Ruddlesden–Popper K2NiF4, (001)-oriented surface, slab thickness = 19.4 Å by sX-LDA (remark: not the ground state) -> ionization potential 7.90 eV
Ti5IrGa2 in I4/mmm, no. 139, (100)-oriented surface, slab thickness = 9.0 Å by r2SCAN -> electronic density of states near the Fermi level (within about 0.2 eV) 1.061 states/eV per atom
TiRu5Al4 in P4/mmm, no. 123 by r2SCAN -> theoretical band gap Eg 0.00 eV
Cr2ZnC in P63/mmc by r2SCAN-L -> electronic density of states near the Fermi level (within about 0.4 eV) 0.790 states/eV per atom, spin polarization ratio near the Fermi energy 9.91 %
Fe6PdNi5 in Cmmm, neutral O interstitial, 36-atom cell, from the pure elements by r2SCAN+rVV10 (remark: doubtful: it includes the strain energy of another functional's geometry) -> formation enthalpy 0.74 eV
Pt7Ag6 in R-3m by r2SCAN -> theoretical band gap Eg 0.00 eV
TbRh2Ge2 in I4/mmm, no. 139 by PBEsol+SOC -> magnetic moment 1.17 μB per atom [experimental value: saturation moment per atom = 1.76 μB (in a saturating field, 1.5 K, extraction magnetometry)]
MoNi2Si3 in R3m, no. 160, (11-20)-oriented surface, slab thickness = 3.7 Å by PBEsol -> surface formation energy 1.92 J m-2
imiterite (Ag2HgS2), (010)-oriented surface, slab thickness = 15.7 Å by PBEsol -> ionization potential 5.36 eV
SrAu2AgZn2 in P-3m1, neutral Au interstitial, 36-atom cell, from the pure elements by r2SCAN+D3(BJ)-ATM (remark: doubtful: it includes the strain energy of another functional's geometry) -> formation enthalpy 0.58 eV
Sr2PtSn6 in P-3m1, no. 164, (10-10)-oriented surface, slab thickness = 11.6 Å by LDA (remark: doubtful) -> electronic density of states near the Fermi level (within about 0.2 eV) 0.417 states/eV per atom
Li5CuO4, slab model of the (100) surface, thickness t ≈ 10 Å (ordered-cell indices) by TASK -> ionization potential 4.12 eV
CdHg2Zn2Te5 in P1, no. 1, Zn-site Li (LiZn) (site 2 of 2), substituted fraction x = 1/6 by r2SCAN+D3(BJ)-ATM -> theoretical widest gap in the density of states around EF 0.615 eV, theoretical electronic gap between occupied and empty levels 0.000 eV
Pd3Ag2Sn in P2/m, no. 10 by HSE06 (remark: doubtful: it includes the strain energy of another functional's geometry) -> enthalpy of formation -0.42 eV per atom
Ca3AuIn3Ge2 in P31m, no. 157, neutral Au-on-Ge antisite defect (AuGe), simulation box of 27 atoms by r2SCAN -> average outward relaxation of the first-neighbor shell around the defect -0.003 Å, maximum displacement of a host atom from its unrelaxed position 0.066 Å
BeTe in F-43m, no. 216, Te-site Ge (GeTe), substituted fraction x = 1/27 by LDA (remark: doubtful: the moment doesn't fit the electron count, so bands are partly filled on this k-mesh) -> net magnetic moment of the simulation cell (spin only) 1.261 Bohr magnetons, largest local spin magnetic moment μ_spin 0.272 Bohr magnetons
V2CS2 in P-3m1, no. 164, 2D slab, thickness of 2 layers by rMS-RPBEl -> electronic density of states near the Fermi level (within about 0.2 eV) 0.324 states/eV per atom
ScIn2N3 in P-3m1, (10-10) surface, 5.6 Å film by r2SCAN+D3(BJ)-ATM -> surface formation energy 2.87 J m-2
Hf2WCr3 in R-3m, no. 166 by MACE-MPA-0 (machine-learned potential) -> enthalpy of formation -0.12 eV per atom
TeSe2 in R-3m, no. 166, 2D slab, thickness of 5 layers by HISS -> theoretical band gap Eg 0.75 eV
SnS in Cmc21, sheet, 1 layer by r2SCAN+rVV10 -> cleavage energy Ecl 0.49 J m-2
Hf2CN4 in P-3m1, no. 164, (10-11)-oriented surface, slab thickness = 14.2 Å by HSE06 -> nearest-neighbor distance averaged over all atoms 1.709 Å, separation of the film's two opposite outermost atomic planes 12.96 Å, smallest interatomic separation 1.219 Å
Sc3CoIn in P6_3/mmc, no. 194 by r2SCAN -> unit cell dimension a 6.890 Å, unit-cell edge length c 5.091 Å, density 4.897 g/cm^3, nearest-neighbor distance averaged over all atoms 2.605 Å, smallest interatomic separation 2.468 Å
ZnN2H4Te in P2_1, no. 4, neutral H vacancy (VH) (site 1 of 4), simulation box of 32 atoms by r2SCAN+D3(BJ)-ATM (remark: doubtful: the result may have an error that comes from the set-up or the analysis) -> largest local spin magnetic moment μ_spin 0.233 Bohr magnetons